DFT results

formula & space group & system & method & remark & result & measured \\
\hline
Al3As2Sb & Cm & - & PBE & - & cell volume per atom 26 Å³/atom & - \\
titanium dioxide & P3_121 & - & MACE-MPA-0+D3(BJ) (machine-learned potential) & - & cell volume per atom 19 Å³/atom & TiO2 (P42/mnm): volume = 10.39 Å³/atom (diffraction) \\
Fe2VTi & P4/mmm & - & LDA & - & DOS near EF (about ±0.2 eV) 1.057 states/eV per atom; Fermi-surface average of vF 2.196 10⁵ m/s; spin polarization P close to the Fermi level 42.59 %; maximum spin magnetic moment on a single atom 0.320 μB & - \\
NiMoTi2Si4 & Pm & under +2.25% shear between [010] and [001] & PBEsol & - & DOS near EF (about ±0.2 eV) 0.387 states/eV per atom; E_strained − E_unstrained 3.344 meV/atom; shear stress σs 3.432 GPa & - \\
bismuth oxide & R-3c & in the Cr2O3 lattice & PBEsol & - & DOS near EF (about ±0.2 eV) 0.090 states/eV per atom & - \\
hafnium oxide & P4_2/nmc & - & PBEsol & without LO-TO splitting & highest optical phonon frequency at Γ 674 1/cm & HfO2 (monoclinic, P21/c): highest zone-centre phonon = 774 cm⁻¹ (highest Raman-active mode, Raman spectroscopy) \\
NbZrC2 & P4/mmm & - & PBEsol & - & DOS near EF (about ±0.2 eV) 0.310 states/eV per atom; Fermi-surface average of vF 6.696 10⁵ m/s; polycrystalline shear modulus in the Voigt-Reuss-Hill approximation 201.4 GPa; VRH Young's modulus 486.4 GPa; elastic modulus C11 528.3 GPa; elastic modulus C12 188.2 GPa & Zr0.5Nb0.5C (alloy, Fm-3m): Young's modulus = 451 GPa (before irradiation) \\
AlGaPAs & R3m & - & PBEsol & - & hole conductivity effective mass (directional harmonic mean) 0.222 m0 & - \\
ZnCdS2 & R3m & - & AM05 & - & calculated energy band gap 1.3 eV & - \\
Zn5CaO6 & R3 & - & SevenNet-0 (machine-learned potential) & - & cell volume per atom 13 Å³/atom & - \\
CrLiTe2 & P-3m1 & - & PET-OMat-S (machine-learned potential) & - & polycrystalline shear modulus in the Voigt-Reuss-Hill approximation 34.59 GPa; VRH Young's modulus 81.64 GPa; elastic modulus C11 85.95 GPa; elastic modulus C12 21.96 GPa; elastic modulus C13 18.72 GPa; elastic modulus C33 92.29 GPa & - \\
Al2GaAsSb2 & Pm & - & PET-OMat-S (machine-learned potential) & - & cell volume per atom 28 Å³/atom & - \\
TlZnScC2 & P-4m2 & at 15 GPa & RPBE & doubtful & DOS near EF (about ±0.2 eV) 0.098 states/eV per atom & - \\
HfSeS & P-3m1 & +3% biaxial strain in the (0001) plane & r²SCAN+rVV10 & - & hole conductivity effective mass (directional harmonic mean) 0.310 m0; E_strained − E_unstrained 20.31 meV/atom; average in-plane stress (σxx + σyy)/2 (tensile > 0) 4.354 GPa & - \\
Zn3Mg2O5 & R3m & - & PBE & - & electron effective mass 0.23 m0 & - \\
alpha-cadmium sulfate & - & - & MACE-MPA-0 (machine-learned potential) & - & formation energy -1.5 eV/atom & formation enthalpy = -933 kJ/mol (orthorhombic, 298 K) \\